[hybrid DFT (HSE06)] MgGe2I6 in C2/m, #12, 2D form, layer count 1 (remark: doubtful: it includes the strain energy of another functional's geometry): formation energy = -0.69 eV per atom
[DFT (r2SCAN)] In3Ga2AsNSb3 in P1, #1: formation energy = -0.19 eV per atom
[DFT (r2SCAN)] HfRhGe in P-62m: formation energy = -0.92 eV per atom
[DFT-PBEsol] YSc2N in R-3m: formation energy = -0.97 eV per atom
[r²SCAN+D3(BJ)] ThOHCl in R-3m, #166, 2D form, layer count 1: formation energy = -2.60 eV per atom
[DFT (LDA)] β′-molybdic oxide in P21/c, #14 (remark: doubtful: it includes the strain energy of another functional's geometry): formation energy = -2.36 eV per atom [measured: MoO3 (Pnma): formation enthalpy -745.3 kJ/mol, or -1.931 eV/atom (298 K, Kubaschewski thermochemical tables)]
[r²SCAN+SOC] HfZrIn2N4 in Imma (remark: doubtful: it includes the strain energy of another functional's geometry): formation energy = -0.84 eV per atom
[hybrid DFT (HSE06)] ordered Sr0.5Ca0.5Ga in Amm2, #38 (remark: doubtful: it includes the strain energy of another functional's geometry): formation energy = -0.42 eV per atom
[DFT-PBEsol] Zr5NbB3C2 in C2/m, #12: formation energy = -0.63 eV per atom
[DFT (r2SCAN)] Ag2Sn2SiGeSe8 in C2, #5: formation energy = -0.28 eV per atom
[TPSS] SrCaTi2O6 in I-42m, #121 (remark: doubtful: it includes the strain energy of another functional's geometry): formation energy = -3.20 eV per atom
[DFT-PBEsol] RbSnCl2I in P-1: formation energy = -1.33 eV per atom